Simulation summary

Q: What does r2SCAN give for theta-manganese mononitride (I4/mmm) (ε_biax = +0.8% in the (001) plane)?
A: The computed energy band gap is 0.00 eV.

Q: What does HSE06 give for magnesium telluride (F-43m) (remark: without LO-TO splitting)?
A: The ω_max(Γ) is 238 cm⁻¹.
When MgTe (phase not stated) is measured, the zone-centre TO phonon is 235 cm⁻¹ (300 K, Raman spectroscopy).

Task: estimate the PBEsol+SOC result for ordered In0.5Ga0.25Al0.25P (P3m1) (under 6 GPa pressure) (remark: without LO-TO splitting).
Answer: ω_max(Γ) 469 cm⁻¹

Task: estimate the MEAM (force field) result for PdCu3 (I4/mmm).
Answer: atomic volume 12.0 Å3/atom
In experiments on PdCu3 (P4/mmm), the volume is 12.50 Å³/atom (diffraction).

Task: estimate the optB88-vdW result for LiNa5TePo2 (Imm2).
Answer: atomic volume 32.7 Å3/atom

Q: What does WC give for RuGe (Pm-3m)?
A: The atomic volume is 13.8 Å3/atom.

Q: What does optB88-vdW give for SrCaSb (I4/mmm)?
A: The frequency of the lowest Γ-point optical mode (negative values denote imaginary frequencies) is 68.58 cm⁻¹.

Task: estimate the r2SCAN result for GaBiTe2 (R-3m).
Answer: median energy of optical transitions 1.363 eV

Q: What does PET-OMAD-S+D3(BJ) (machine-learned potential) give for ordered Mg0.25Cd0.25Zn0.5S (I-42m)?
A: The frequency of the lowest Γ-point optical mode (negative values denote imaginary frequencies) is 69.12 cm⁻¹.

Task: estimate the HISS result for MgZnS2 (I-42d) (+3% uniaxial strain along [110], other dimensions held).
Answer: frequency of the lowest Γ-point optical mode (negative values denote imaginary frequencies) 109.8 cm⁻¹

Q: What does PBEsol give for Tl2SCl6 (Fm-3m)?
A: The formation energy is -0.61 eV atom⁻¹.

Task: estimate the PBEsol result for HgZnSeS (Cc).
Answer: frequency of the lowest Γ-point optical mode (negative values denote imaginary frequencies) 33.44 cm⁻¹